{"compound": "A15 Ti₃Ir", "system": "+1.5% uniaxial strain parallel to [110]", "method": "r²SCAN", "volume per atom [Å3/atom]": 16, "observed": "unstrained Ti3Ir (Pm-3n): volume 15.64 Å³/atom (diffraction)"}
{"compound": "ErNiAs (erbium nickel arsenide)", "space_group": "F4̄3m, no. 216", "method": "PBEsol", "calculated band gap [eV]": 0.0}
{"compound": "C14H22CuN4", "space_group": "P-1", "system": "at 1 GPa", "method": "LDA", "remark": "doubtful", "hole effective mass m_h* harmonically averaged over directions [mₑ]": 5.989}
{"compound": "Mg₂AgAlTe₄ (magnesium silver aluminum telluride)", "space_group": "I4̄2m, no. 121", "method": "HSE06", "calculated band gap [eV]": 2.6}
{"compound": "Zr2S3Se", "space_group": "Cm", "method": "rVV10", "calculated band gap [eV]": 0.0}
{"compound": "Hf₅TaVC₃ (hafnium tantalum vanadium carbide)", "space_group": "P3m1, no. 156", "system": "pressurized to 4.5 GPa", "method": "WC", "net magnetization [μB per atom]": 0.1}
{"compound": "intermetallic La₄PdAg₃", "space_group": "Pmm2, no. 25", "system": "(001)-plane biaxial strain: +0.75%", "method": "r²SCAN", "lattice parameter along the a axis [Å]": 4.070, "unit-cell edge length b [Å]": 4.930, "cell length c [Å]": 11.22, "mass per unit volume [g/cc]": 7.269, "mean distance to the closest neighbouring atom [Å]": 3.059, "smallest first-neighbour distance of lanthanum [Å]": 3.012}
{"compound": "CaCoAs₂ (calcium cobalt arsenide)", "space_group": "P4/nmm, no. 129", "system": "pressurized to 6 GPa", "method": "HSE06", "calculated band gap [eV]": 0.0}